Simulation summary

## Ti4Ta3V in Im-3m, cubic
r2SCAN results
average volume per atom: 17 A^3/atom

## TiVMn in Imma, orthorhombic
r2SCAN results
average volume per atom: 14 A^3/atom

## Y3Au3Ga8 in Immm, orthorhombic
r2SCAN results
average volume per atom: 19 A^3/atom

## EuMg(CO3)2 in R-3c, rhombohedral
r2SCAN results
average volume per atom: 11 A^3/atom

## ThN2 in Immm, orthorhombic
r2SCAN results
average volume per atom: 15 A^3/atom

## CuAu-ordered CuInTe2
r2SCAN results
average volume per atom: 30 A^3/atom
measured: CuInTe2 (I-42d): volume 29.33 Å³/atom (diffraction)

## SrLaCoFeO6 in R3, rhombohedral
r2SCAN+U results
average volume per atom: 11 A^3/atom

## Sr2PdGe2O7 in Cmcm
r2SCAN results
average volume per atom: 16 A^3/atom

## YZr in Pm-3m, cubic
PBE results
average volume per atom: 27 A^3/atom

## KIrPtB2 in Fdd2
PBE results
average volume per atom: 16 A^3/atom

## BaUSb2N in P4/nmm, tetragonal
r2SCAN results
average volume per atom: 27 A^3/atom

## LiLuTe2 in R-3m
r2SCAN+rVV10 results
average volume per atom: 27 A^3/atom

## CsNaO2 in P63/mmc
r2SCAN results
average volume per atom: 19 A^3/atom

## Co3AuN in Pm-3m
PBE results
average volume per atom: 11 A^3/atom

## Li7Ni3O10 in C2/m, monoclinic
r2SCAN+U results
average volume per atom: 8 A^3/atom

## Ag2MnTe2 in Cc, monoclinic
r2SCAN results
average volume per atom: 27 A^3/atom